Simulation summary

DFT-HSE06 run on Mg2CdZnTe4 (I-42m), +1% biaxial strain in the (001) plane finished: calculated E_g = 2.4 eV
revM06 run on MgGaF5 (C2/c), -3.6% biaxial strain in the (100) plane finished: calculated E_g = 10.6 eV
DFT-HSE06 run on monoclinic ordered Ta0.5Nb1.5CoSi2 (No. 8) finished: calculated E_g = 0.0 eV
DFT-HSE06 run on hexagonal ZrPo (No. 194), +1.5% uniaxial strain along [1-100] finished: calculated E_g = 0.0 eV
MGGAC run on tetragonal LuSb2O4Cl (No. 123) finished: calculated E_g = 1.3 eV
DFT-r2SCAN run on tetragonal CBr4 (No. 121), at 3 GPa finished: calculated E_g = 2.6 eV
BEEF-vdW run on trigonal NiMo4Ta (No. 156) finished: calculated E_g = 0.0 eV
DFT-HSE06 run on hexagonal Mg3PN3 (No. 194), at 4.5 GPa finished: calculated E_g = 0.0 eV
DFT-PBEsol run on monoclinic V2SnO6 (No. 15) finished: calculated E_g = 0.3 eV
DFT-HSE06 run on orthorhombic Al5As3Se3 (No. 25), at 0.5 GPa finished: calculated E_g = 2.1 eV
B3PW91 run on Cd2SnSe3S (Cm), +3.6% uniaxial strain along [001], other dimensions held finished: calculated E_g = 2.4 eV
HSE12 run on orthorhombic Co2MoTi3Si2Ge (No. 44) finished: calculated E_g = 0.0 eV
DFT (LDA) run on C6H6 (Pbca), +2.25% biaxial strain in the (010) plane finished: calculated E_g = 4.3 eV [measured: unstrained C6H6 (Pbca): band gap = 8.0 eV (upper end of the quoted range of measured gaps)]
HSE12 run on Y2PbSi (Amm2) finished: calculated E_g = 0.0 eV
DFT-HSE06 run on tetragonal Ru4Pt5Rh (No. 123) finished: calculated E_g = 0.0 eV
rVV10 run on triclinic C10H14O4Pt (No. 2), -0.5% biaxial strain in the (001) plane finished: calculated E_g = 2.2 eV
DFT-HSE06 run on cubic Ag3PSe4 (No. 215) (remark: doubtful) finished: calculated E_g = 0.4 eV
TASK run on rhombohedral Sb4Se3 (No. 166), +1.5% biaxial strain in the (0001) plane finished: calculated E_g = 0.0 eV
DFT-r2SCAN run on tetragonal WCo2Ge3 (No. 115), on the lattice of Co2WSi3 finished: calculated E_g = 0.0 eV
MN12-SX run on orthorhombic ordered Mg0.5Hg0.25Zn0.25Se0.25Te0.75 (No. 38) finished: calculated E_g = 1.5 eV
DFT-PBEsol run on YCl3 (P63/m) finished: calculated E_g = 4.0 eV
MVS run on trigonal Mg3SSe2 (No. 156) finished: calculated E_g = 3.9 eV
DFT-HSE06 run on triclinic ordered Cu2HgSi0.5Ge0.5S2Se2 (No. 1), at 2 GPa finished: calculated E_g = 1.2 eV
DFT-HSE06 run on AuAlS2 (I-42d) finished: calculated E_g = 1.9 eV